First-principles data

rev-vdW-DF2 gives ordered Ge2.5Si0.5N4 (space group Pm) (biaxial ε_∥ = +2%, (100) plane) a hole mass (harmonic mean over directions) of 1.411 m_e.

GGA-PBEsol gives MgSnN2 (magnesium tin nitride) (space group R3m) a bulk modulus of 122 GPa.

GLLB-SC predicts that Ag1 Br6 K2 Sb1 (space group Fm-3m) (using the K2AgSbCl6 cell parameters) has a calculated band gap of 1.0 eV.

PET-OMAD-S (machine-learned potential) gives MnP-type nickel monosilicide (space group Pnma) ((100) plane strained biaxially by +2.4%, remaining dimensions unchanged) an energy relative to the unstrained cell of 14.75 meV/atom and a mean in-plane stress, positive in tension of 7.896 GPa.

GGA-PBEsol gives LiAgTa2O6 (space group R3) a mean electron mass of 0.86 m_e.

GGA-PBE gives β-germanium nitride a calculated band gap of 1.7 eV.

GGA-PBE predicts that ordered Nb0.5Ta0.5N (space group P-6m2) (remark: doubtful) has a density of states within about 0.2 eV of the Fermi level of 0.064 states/eV per atom.

LDA+SOC predicts that B1 N2 Sc1 (space group P-6m2) (using the AlBN2 cell parameters) has a density of states within about 0.2 eV of the Fermi level of 0.454 states/eV per atom and a mean Fermi velocity of 2.597 10⁵ m/s.

GGA-PBE gives Ni2MgSn intermetallic (space group Fm-3m) an energy of formation of -0.3 eV/atom.

GGA-PBEsol predicts that MnFePtNi intermetallic (space group Pmmm) (uniaxial [001] strain of -1.5%) has a density of states within about 0.4 eV of the Fermi level of 0.919 states/eV per atom, a largest spin moment on one atom of 3.095 μB, an energy relative to the unstrained cell of 1.868 meV/atom and a uniaxial stress, positive in tension of -2.993 GPa.

PBEsol0 gives wurtzite cadmium telluride a calculated smallest direct gap of 2.255 eV. In experiments on CdTe (P63mc), the band gap is 1.47 eV (film, UV-Vis absorption).

PET-MAD-S 1.6 (machine-learned potential) predicts that RuO2 (space group P42/mnm) (+0.5% uniaxial strain along [001]) has a lowest optical phonon at the zone centre (negative if imaginary) of 173.5 cm⁻¹.

HSE predicts that demicheleite-(I) (bismuth sulfoiodide) has a calculated smallest direct gap of 2.469 eV. Measurements on it find a smallest direct gap of 1.63 eV (room-temperature photoluminescence peak).

PET-OMat-S (machine-learned potential) gives Nb2WVO8 (space group C2/m) (remark: not the ground state; doubtful: it relaxed to a cell whose proportions differ from the given one's by over 8%) a volume of 12 Å³/atom.

rigid-ion Morse (force field) gives Ge1 O7 Sc2 Si1 (space group Cm) (applied [010]–[001] shear of +3%) an energy relative to the unstrained cell of 3.246 meV/atom and a shear stress of 2.855 GPa.

r²SCAN predicts that Ba2AlNbO6 (space group Fm-3m) (remark: doubtful: it includes the strain energy of another functional's geometry) has an energy of formation of -3.2 eV/atom.

GGA-PBEsol gives ZrMnSi (zirconium manganese silicide) (space group Pnma) (spin-paired calculation) an energy relative to the ferromagnetic start of 146.9 meV per Mn atom.

r²SCAN predicts that NiAs-type nickel antimonide has a density of states within about 0.2 eV of the Fermi level of 0.448 states/eV per atom and a mean Fermi velocity of 7.332 10⁵ m/s.

DFT-LDA predicts that gamma-MoC (space group P-6m2) (+0.5% uniaxial strain along [0001]) has a density of states within about 0.2 eV of the Fermi level of 0.209 states/eV per atom, a mean Fermi velocity of 5.691 10⁵ m/s, an energy relative to the unstrained cell of 0.552 meV/atom and a uniaxial stress, positive in tension of 4.235 GPa.

GGA-PBE gives a freestanding sheet of MnPSe3 (manganese phosphorus triselenide) (using the MnPS3 cell parameters) a work function of 4.6 eV.

RPBE gives β-silicon nitride ((0001) plane strained biaxially by -2.4%, remaining dimensions unchanged) a mean electronic relative permittivity of 4.174. When unstrained Si3N4 (P63/m) is measured, the electronic permittivity is 4.

PET-OMAD-S (machine-learned potential) gives ZrRuBi (space group P-62m) (at 2 GPa) a volume of 19 Å³/atom.

WC gives Ni2Cu (space group I4/mmm) a net moment of 0.3 μB/atom.

GGA-PBE gives Ga2S3 (gallium(III) sulfide) (space group R-3) a volume of 19 Å³/atom. Measurements on Ga2S3 (Cc) find a volume of 21.34 Å³/atom (294 K, diffraction).

GGA-PBEsol predicts that rocksalt lead telluride (space group Fm-3m) has a volume of 33 Å³/atom. As measured, it has a volume of 33.61 Å³/atom (298 K, diffraction).

DFT-LDA predicts that GaAs (gallium arsenide) has a mean electron mass of 0.03 m_e. When it is measured, the electron mass is 0.067 m_e (zinc blende, 0 K).

PBEsol+D3 gives ordered CaMg0.5Zn0.5NI (space group Cmm2) (using the Ca2MgCdN2I2 cell parameters) (remark: doubtful) a hole mass (harmonic mean over directions) of 1.799 m_e.

PBE+D3(BJ) gives Nb1 S3 Se1 Sn1 (space group P3m1) a density of states within about 0.2 eV of the Fermi level of 0.420 states/eV per atom.

PBE+D3(BJ) predicts that ordered Ge0.25Sn0.75S1.25Se0.75 (space group Pm) has a mean distance from the Ge site to its 6 nearest neighbours of 2.504 Å.

MACE-MPA-0 (machine-learned potential) gives TiP-type zirconium monophosphide (remark: without LO-TO splitting) a top optical phonon of 357 cm-1.

PET-OMat-S (machine-learned potential) predicts that ordered Zr0.5Ti0.5Si (space group Pmmn) has a volume of 17 Å³/atom.

revPBE+SOC gives TaRu intermetallic (space group P4/mmm) a density of states within about 0.2 eV of the Fermi level of 1.009 states/eV per atom and a mean Fermi velocity of 4.712 10⁵ m/s.